Calculated properties

Ba3Al2TiO8 (Cm, monoclinic), under biaxial strain of -1% in the (001) plane
functional: DFT (PBEsol)
longest distance from O to its first shell of neighbours: 2.085 Å
strain normal to the (001) plane: 1.140 %

ordered ZnS0.75Te0.25 (Cm, monoclinic), at a pressure of 6 GPa
functional: PBE+D3(BJ)
remark: doubtful
hole mass (harmonic mean over directions): 0.343 m_e

Li6MnCl8 (Fm-3m, cubic)
functional: DFT (PBE)
volume: 18.5 Å³/atom

Ge2SbGaTe5 (P3m1, trigonal)
functional: DFT-LDA
remark: doubtful: it includes the strain energy of another functional's geometry
energy of formation: -0.10 eV/atom

Ga2AsBi (P-4m2), -2.25% biaxial strain in the (110) plane, other dimensions held
functional: r2SCAN meta-GGA
energy relative to the unstrained cell: 11.35 meV/atom
mean in-plane stress, positive in tension: -3.147 GPa

Pb2SnTiO6 (P4/mmm), at 12 GPa
functional: PET-MAD-S 1.6+D3(BJ) (machine-learned potential)
volume: 12.0 Å³/atom

ordered GaTe0.5Se0.5 (R3m, rhombohedral), under biaxial strain of -1% in the (0001) plane
functional: PBE+D3(BJ)
energy relative to the unstrained cell: 1.760 meV/atom
mean in-plane stress, positive in tension: -0.964 GPa

antifluorite magnesium stannide
functional: CHGNet 0.3.0 (machine-learned potential)
shear modulus (Hill average): 4.13 GPa
Young's modulus (Hill average): 11.97 GPa
elastic constant C11: 44.17 GPa
elastic constant C12: 35.57 GPa
elastic constant C44: 4.02 GPa
Poisson's ratio (Hill average): 0.448
observed: shear modulus 34.2 GPa (single crystal, isotropic average of measured single-crystal elastic constants), C11 82.4 GPa, C12 20.8 GPa (sound velocities), C44 36.6 GPa (sound velocities)

Zr2PbSiO8 (I-4, tetragonal), using the Zr2GeSiO8 cell parameters
functional: DFT (PBE)
mean distance to the nearest neighbour: 1.871 Å
mean distance from the Pb site to its 4 nearest neighbours: 2.039 Å

SiPS3, sheet
functional: optB86b-vdW
ionization energy: 5.62 eV

ordered CuTe0.5Se0.5 (P-6m2, hexagonal)
functional: revPBE
remark: without LO-TO splitting
top optical phonon: 156 cm-1

ordered Ta0.5Nb0.5C (P-6m2, hexagonal), ordered P-6m2 structure with 100% unlike-atom pairs
functional: DFT (PBE)
remark: doubtful
density of states within about 0.4 eV of the Fermi level: 0.446 states/eV per atom

titanium orthosilicate (Imm2, orthorhombic)
functional: HSEsol
computed smallest direct gap: 5.601 eV

ordered Cd0.25Zn0.75O (Cm, monoclinic)
functional: DFT (PBE)
mean electron mass: 0.08 m_e

RuAl2 (I4/mmm), +0.5% biaxial strain in the (001) plane
functional: optB88-vdW
energy relative to the unstrained cell: 0.685 meV/atom
mean in-plane stress, positive in tension: 1.488 GPa

SrFe2P4O14 (P-1, triclinic), FM ordering
functional: DFT (PBE)
energy of formation: -2.11 eV/atom

GaBAs2 (R3m, rhombohedral), at a pressure of 12 GPa
functional: DFT (PBE)
change in volume: -10.69 %

ordered Cd0.5Zn0.5Ga2O4 (F-43m, cubic), at a pressure of 10 GPa
functional: DFT (PBEsol)
static permittivity: 10.3

T′-La2CuO4 (I4/mmm), +0.5% uniaxial strain along [100]
functional: PBE+D3
remark: doubtful
density of states within about 0.2 eV of the Fermi level: 0.136 states/eV per atom

Hf4MnPb2 (I4/mcm, tetragonal)
functional: DFT (PBE)
volume: 23.4 Å³/atom

Na2Ti3Cl8 (R-3m, rhombohedral)
functional: r2SCAN+rVV10
remark: doubtful: it includes the strain energy of another functional's geometry
energy of formation: -1.88 eV/atom

Y3Ti3Al2C2 (P4mm), +4.5% biaxial strain in the (100) plane
functional: DFT (PBE)
lattice constant c: 9.535 Å
density: 4.064 g/cm³
mean distance to the nearest neighbour: 2.380 Å
shortest distance from Y to its first shell of neighbours: 2.249 Å
longest distance from Y to its first shell of neighbours: 2.377 Å
strain normal to the (100) plane: -2.657 %

Li3Fe3TeO8 (R-3m, rhombohedral), +1.6% axial strain in the [0001] direction
functional: CHGNet 0.3.0 (machine-learned potential)
energy relative to the unstrained cell: 0.544 meV/atom
uniaxial stress, positive in tension: 1.044 GPa

Fe5W3 (Im-3m, cubic)
functional: EAM (force field)
shear modulus (Hill average): 105.0 GPa
Young's modulus (Hill average): 277.3 GPa
elastic constant C11: 350.9 GPa
elastic constant C12: 210.6 GPa
elastic constant C44: 137.6 GPa